SCAN predicts that rock-salt ZrN (space group Fm-3m) (at 10 GPa) has a density of states within about 0.2 eV of the Fermi level of 0.313 states/eV per atom and a mean Fermi velocity of 10.70 10⁵ m/s.
vdW-DF-cx predicts that CuZr (space group #63) has a density of states within about 0.2 eV of the Fermi level of 0.922 states/eV per atom and a mean Fermi velocity of 2.453 10⁵ m/s.
RPBE predicts that a free-standing 2D crystal of SnSb₂Se₂Te₂ (uniaxial ε = +3.2% along the shortest lattice translation) (remark: doubtful) has an ionization potential of 4.57 eV.
DFT-PBEsol gives V₂WMo (space group #225) a density of states within about 0.2 eV of the Fermi level of 0.686 states/eV per atom, a mean Fermi velocity of 6.372 10⁵ m/s, a shear modulus (Hill average) of 71.12 GPa, a Young's modulus (Hill average) of 195.2 GPa, an elastic constant C11 of 410.4 GPa and an elastic constant C12 of 176.5 GPa.
DFT-PBEsol predicts that ilmenite-type magnesium metagermanate has a computed band gap of 3.59 eV. Measurements on MgGeO3 (Pbca) find an optical gap of 5.68 eV (polycrystal, 295 K, diffuse reflectance).
PET-OMat-S (machine-learned potential) predicts that CoCu (space group #187) (remark: without LO-TO splitting) has a highest zone-center phonon of 262 cm-1.
PET-OMAD-S (machine-learned potential) predicts that NiSi₃P₄ (space group #121) (ε_[110] = +3%, uniaxial) has a volume of 17.5 Å³/atom. Experiment gives unstrained NiSi3P4 (I-42m) a volume of 17.22 Å³/atom (diffraction).
DFT-PBE predicts that lanthanum lutetium oxide (space group #156) (remark: doubtful) has a mean distance to the nearest neighbour of 2.279 Å and a mean distance from the Lu site to its 4 nearest neighbours of 2.186 Å.
PW91 predicts that WSiC₂ (space group #156) ([112̄0], [11̄00] shear strain component = +4.5%) has a density of states within about 0.2 eV of the Fermi level of 0.374 states/eV per atom.
DFT-PBE gives Pb₂TiNbO₆ (space group #123) (at p = 10 GPa) a change in volume of -5.055 %.
optB88-vdW predicts that 1T-titanium(IV) selenide (space group #164) has a formation energy of -1.22 eV/atom.
PET-OMat-S (machine-learned potential) predicts that LaYPt₄Ga₄ (space group #99) (under biaxial strain of -1% in the (001) plane) has an energy relative to the unstrained cell of 0.871 meV/atom and a mean in-plane stress, positive in tension of -0.791 GPa.
DFT-PBEsol predicts that HfTiO4 (space group P21) (+1% uniaxial strain along [100]) (remark: doubtful) has an electron effective mass of 2.38 m_e.
PBE0 gives CdHgSe₂ (space group #115) a computed band gap of 0.92 eV.
PET-OMat-S (machine-learned potential) gives RuPtNiSi₆ (space group #156) a lowest optical phonon at the zone centre (negative if imaginary) of 56.42 cm⁻¹.
SevenNet-l3i5 (machine-learned potential) predicts that KAg₂Cl₃ (space group #71) has a formation energy of -0.96 eV/atom.
PET-OMat-S+D3(BJ) (machine-learned potential) gives zinc blende hafnium(IV) carbide (space group #216) (ε_[001] = +3%, uniaxial) an energy relative to the unstrained cell of 3.672 meV/atom and a uniaxial stress, positive in tension of 2.808 GPa.
DFT-PBE predicts that PtCoGeSi (space group #11) has a density of 10.34 g/cm³, a mean distance to the nearest neighbour of 2.366 Å, a lattice constant a of 5.316 Å, a lattice constant b of 3.514 Å, a lattice constant c of 6.103 Å and a β of the conventional cell of 90.41 °.
revPBE+D3(BJ) gives Li₃Zn (space group #225) a computed band gap of 0.00 eV.
DFT-r2SCAN gives Pb₃ZrSn₂O₉ (space group #25) a formation energy of -1.95 eV/atom.
PBE+U predicts that Ni3Mn2O7 (space group Cmc21) has a volume of 11.0 Å³/atom.
HSE06@PBE predicts that WMoSe₄ (space group #187) has a computed band gap of 1.31 eV. Measurements on Mo0.5W0.5Se2 (monolayer, P63/mmc) find an optical gap of 1.65 eV (monolayer, 12 K, photoluminescence).
PET-OMAD-S (machine-learned potential) gives GeSn₅ (space group #156) (ε_[0001] = -3%, uniaxial) a volume of 32.3 Å³/atom.
DFT-PBEsol gives Ta₂MoC₃ (space group #12) (ε_[001] = +1.5%, uniaxial) a density of states within about 0.4 eV of the Fermi level of 0.401 states/eV per atom, an energy relative to the unstrained cell of 3.577 meV/atom and a uniaxial stress, positive in tension of 7.095 GPa.
DFT-PBE predicts that Pb₂BiTaO₆ (space group #148) has a lattice constant a of 6.152 Å, a lattice constant c of 14.21 Å, a density of 9.628 g/cm³, a mean distance to the nearest neighbour of 2.166 Å, a shortest distance from O to its first shell of neighbours of 2.015 Å and a longest distance from O to its first shell of neighbours of 2.015 Å.
SCAN predicts that cubic perovskite KBiO3 (space group Pm-3m) has a density of states within about 0.2 eV of the Fermi level of 0.310 states/eV per atom.
DFT-r2SCAN gives PtAl3 (space group R-3m) a density of 7.362 g/cm³, a mean distance to the nearest neighbour of 2.639 Å, a lattice constant a of 2.942 Å, a lattice constant c of 24.91 Å and a mean distance from the Pt site to its 6 nearest neighbours of 2.594 Å.
SevenNet-l3i5 (machine-learned potential) gives ScPb₂TaO₆ (space group #38) (remark: without LO-TO splitting) a highest zone-center phonon of 709 cm-1. In the lab, ScPb2TaO6 (Fm-3m) shows a highest zone-centre phonon of 823 cm⁻¹ (single crystal, Raman scattering).
MACE-MPA-0 (machine-learned potential) predicts that TiPbCSn (space group #25) has a volume of 21.5 Å³/atom.
DFT-PBEsol gives Rb₃Bi₂ (space group #15) a density of 4.975 g/cm³, a mean distance to the nearest neighbour of 3.427 Å, a lattice constant a of 9.662 Å, a lattice constant b of 10.01 Å, a lattice constant c of 9.665 Å and a β of the conventional cell of 105.6 °.
CHGNet 0.3.0 (machine-learned potential) gives ZrTi₃Si₂Ge₂ (space group #6) (at p = 12 GPa) a volume of 15.0 Å³/atom.
r2SCAN+rVV10 predicts that YSc₃InN₅ (space group #63) (remark: doubtful: it includes the strain energy of another functional's geometry) has an energy relative to the I4mm order of 3.646 meV/atom.